Crystal; Space group; System; experiment; Method; Remark; Result
YMoB4; Pbam; (211) surface; -; r²SCAN+rVV10; -; work function φ 4.08 eV
Zn2SiO4; R-3; -; volume = 12.42 Å³/atom (diffraction); DFT (PBEsol); -; atomic volume 12.4 A^3/atom
GaSnAsO6; P312; -; -; TASK; -; theoretical electronic band gap 2.62 eV
Zr2CS MAX phase; P63/mmc; -; -; DFT (PBEsol); -; net magnetization 0.00 μB per atom
Hg2 Mo1 O4; Pc; -; -; r²SCAN with independent particles and HSE06's gap, where absorption reaches 1 per μm; by direct transitions alone, 0.52 eV above the indirect gap; absorption onset (α = 1 μm⁻¹) 3.46 eV
K2Pd; I4/mmm; -; -; r²SCAN's bands fitted to HSE06's (with spin-orbit coupling); -; signed HSE06+SOC energy gap of the underlying bands (negative = overlap) -0.85 eV
Al1 S3 Si1; C2/m; -; -; r²SCAN+rVV10; -; atomic volume 19.2 A^3/atom
S6 Tb3 Zr1; Pnnm; -; -; r²SCAN+rVV10; -; "ω_p,max 3.08 eV; ratio of the largest to the intermediate principal plasma frequency 3.3"
Bi1 F6 Na1 Tl2; P2₁/c; -; -; r2SCAN meta-GGA; -; "ρ 7.01 g/cm^3; energy above the convex hull of competing phases 33 meV atom⁻¹; cohesive energy E_c 3.66 eV/atom"
Ca3 K4 La1 Mn8 Sb4 Sn4; P4mm; -; -; r2SCAN meta-GGA; -; "ρ 4.57 g/cm^3; energy above the convex hull of competing phases 37 meV atom⁻¹; cohesive energy E_c 3.15 eV/atom; N(E_F) 0.28 per eV per atom"
ordered In₀.₅Ga₀.₅Pb; P4/nmm; -; -; r2SCAN meta-GGA; -; net magnetization 0.00 μB per atom
PbMgSi2O6; C2/c; -; -; r2SCAN meta-GGA; -; "G 64 GPa; tensile modulus 164 GPa"